First-principles data

## Be2YN2Cl (P-6m2)
MS2 results
conduction-band effective mass: 1.13 mₑ

## Tl2MnCoI6 (P-3m1)
PBE results
unit-cell parameter a: 7.969 Å
cell length c: 6.793 Å
D_calc: 5.707 g/cc
mean distance to the closest neighbouring atom: 2.958 Å

## HfTi2Se6, sheet, +2.4% uniaxial strain in its plane, at right angles to a shortest lattice vector, other dimensions held
PBE results
WF: 5.2 eV

## nickel metavanadate (NiV2O6), nanosheet, +0.5% equibiaxial in-plane strain
PBEsol+U results
remark: doubtful
hole effective mass m_h* harmonically averaged over directions: 2.336 mₑ

## GeBiSbSe4 (I-4m2)
PBEsol results
ΔE_f: -0.2 eV per atom

## In6P5As (P3m1)
MACE-MPA-0 (machine-learned potential) results
volume: 27 Å3/atom

## HfZrSi2O8 (P2)
PBE results
remark: doubtful
hole effective mass m_h* harmonically averaged over directions: 2.033 mₑ

## B2NSb (Amm2)
r2SCAN+D3(BJ) results
N(E) within ~0.4 eV of E_F: 0.210 states/eV per atom

## VNbO4 (Cmmm)
PBE results
remark: doubtful: it includes the strain energy of another functional's geometry
energy relative to the P21/c phase: 16.75 meV atom⁻¹

## 4H-SiC (P63mc), started as P63mc
Vashishta (force field) results
volume: 10 Å3/atom
expt.: SiC (R3m): volume 10.36 Å³/atom (diffraction)

## rock-salt lithium fluoride, -0.8% axial strain in the [001] direction
PET-OMat-S (machine-learned potential) results
volume: 8 Å3/atom
expt.: unstrained LiF (Fm-3m): volume 8.17 Å³/atom (diffraction)

## Li2BiNbO6 (R-3)
r2SCAN results
conduction-band effective mass: 0.63 mₑ

## MgY2GeS6 (P-6m2)
PBE results
N(E) within ~0.2 eV of E_F: 0.442 states/eV per atom

## trigonal selenium
r2SCAN results
remark: without LO-TO splitting
highest Γ-point phonon frequency: 245 cm-1
expt.: highest zone-centre phonon 237 cm⁻¹ (trigonal, A1 mode, Raman scattering)

## Sn2SeTe (R-3m)
TPSS results
volume: 30 Å3/atom

## InBAs2 (P-4m2)
LDA results
softest optical mode frequency at q = 0 (negative if unstable): 74.06 cm-1

## Sr2HfTiO6 (Pmm2)
PBE results
remark: doubtful
hole effective mass m_h* harmonically averaged over directions: 1.394 mₑ

## molybdenum diselenide (MoSe2), nanosheet, ε_yy = +2.4%, other strain components zero, y in-plane and ⊥ shortest lattice vector
HSE03 results
conduction band minimum below the vacuum level: 3.9 eV

## In7AlP8 (P-42m)
PET-OMat-S (machine-learned potential) results
incompressibility: 61 GPa

## MgZnSe2 (Cmmm)
SevenNet-l3i5 (machine-learned potential) results
remark: without LO-TO splitting
highest Γ-point phonon frequency: 286 cm-1

## Rb2MgC2O6 (R-3m)
PBEsol results
D_calc: 3.652 g/cc
mean distance to the closest neighbouring atom: 1.647 Å
unit-cell parameter a: 5.224 Å
cell length c: 18.20 Å
average of the 6 shortest interatomic distances from the Rb site: 2.814 Å

## Pb2FeTaO6 (Pmm2), at 1.5 GPa
PBE results
net spin moment: 0.4 μB/atom

## La4N2Te3 (Pnnm)
r2SCAN+D3(BJ)-ATM results
softest optical mode frequency at q = 0 (negative if unstable): 30.30 cm-1

## Zn4S3Te (Cm), biaxial ε_∥ = -1%, (001) plane
Stillinger-Weber (force field) results
volume: 22 Å3/atom